Volume, by material and method

BaV4O9 (P2/c). Calculations give 12.02 Å³/atom with r²SCAN+U, 11.94 Å³/atom with r²SCANh and 12.12 Å³/atom with HSE06. Measurements give 11.75 Å³/atom (293 K, diffraction), 11.73 Å³/atom (250 K, diffraction) and 11.67 Å³/atom (150 K, diffraction).

Ba3Er2P4S16 (Pbcn). Calculations give 24.64 Å³/atom with r²SCAN+D4, 25.39 Å³/atom with HSE06, 24.99 Å³/atom with rVV10, 25.13 Å³/atom with r2SCAN, 23.94 Å³/atom with PBEsol, 25.69 Å³/atom with PBE, 25.33 Å³/atom with PBE0 and 22.92 Å³/atom with LDA. Measurements give 24.56 Å³/atom (293 K, diffraction).

NaBa3IrO6 (R-3c). Calculations give 16.06 Å³/atom with r2SCAN. Experiment gives 16.02 Å³/atom (diffraction).

Er4I5 (C2/m). Calculations give 33.06 Å³/atom with r²SCAN+rVV10. In the lab it is 34.12 Å³/atom (diffraction).

C10H9NO3S (P-1). Calculations give 10 Å³/atom with r²SCAN+rVV10. In the lab it is 10.81 Å³/atom (296 K, diffraction).

tetragonal SiS2 (I-42d). Calculations give 20.72 Å³/atom with LDA, 23.94 Å³/atom with B3LYP, 21.66 Å³/atom with PBEsol, 23.21 Å³/atom with SevenNet-0 (machine-learned potential), 22.34 Å³/atom with r2SCAN, 21.75 Å³/atom with r²SCAN+D3(BJ)-ATM, 21.84 Å³/atom with optB88-vdW and 22.6 Å³/atom with HSE06. Experiment gives 21.34 Å³/atom (diffraction).

Cs2HgCl4 (P21/c). Calculations give 34.39 Å³/atom with r²SCAN+rVV10 and 36.38 Å³/atom with r2SCAN. In the lab it is 34.84 Å³/atom (diffraction).

SmRuSi (P4/nmm). Calculations give 19.66 Å³/atom with PBEsol, 20.15 Å³/atom with PBE, 20.17 Å³/atom with MACE-MPA-0 (machine-learned potential) and 20.03 Å³/atom with r2SCAN. Measurements give 19.50 Å³/atom (diffraction).

L12 TiIr3 (Pm-3m). Calculations give 14.17 Å³/atom with WC, 14.08 Å³/atom with PBEsol, 14.28 Å³/atom with r2SCAN, 14.1 Å³/atom with HSE06, 13.82 Å³/atom with LDA, 14.55 Å³/atom with r²SCAN-L, 14.54 Å³/atom with optB88-vdW and 14.54 Å³/atom with PBE. Measurements give 14.21 Å³/atom (diffraction) and 14.36 Å³/atom (diffraction).

CsK2Mn3(P2O7)2Cl (P2/c). Calculations give 15.31 Å³/atom with r²SCAN+U. Measurements give 15.28 Å³/atom (293 K, diffraction).

LiH2As3O9 (P21/c). Calculations give 12.27 Å³/atom with r2SCAN. Measurements give 12.15 Å³/atom (293 K, diffraction).

MgH4C4O6 (I222). Calculations give 8.82 Å³/atom with r2SCAN. In the lab it is 9.49 Å³/atom (273 K, diffraction).

BaNbO3 (Pm-3m). Calculations give 13.22 Å³/atom with LDA and 14.35 Å³/atom with SevenNet-0 (machine-learned potential). In the lab it is 13.18 Å³/atom (diffraction).

C6H8MnO4 (C2/c). Calculations give 9.39 Å³/atom with r²SCAN+rVV10. Measurements give 9.66 Å³/atom (120 K, diffraction).

CeAuSn (P63mc). Calculations give 25.6 Å³/atom with PET-OMat-S (machine-learned potential), 23.94 Å³/atom with PBEsol, 25.42 Å³/atom with r2SCAN and 25.43 Å³/atom with SevenNet-l3i5 (machine-learned potential). Experiment gives 24.89 Å³/atom (diffraction).

Cs2LiFe(CN)6 (Fm-3m). Calculations give 18.24 Å³/atom with r2SCAN, 18.53 Å³/atom with MS1, 17.79 Å³/atom with r²SCAN+rVV10, 17.99 Å³/atom with MACE-MPA-0 (machine-learned potential) and 17.76 Å³/atom with PBEsol. Measurements give 18.46 Å³/atom (diffraction).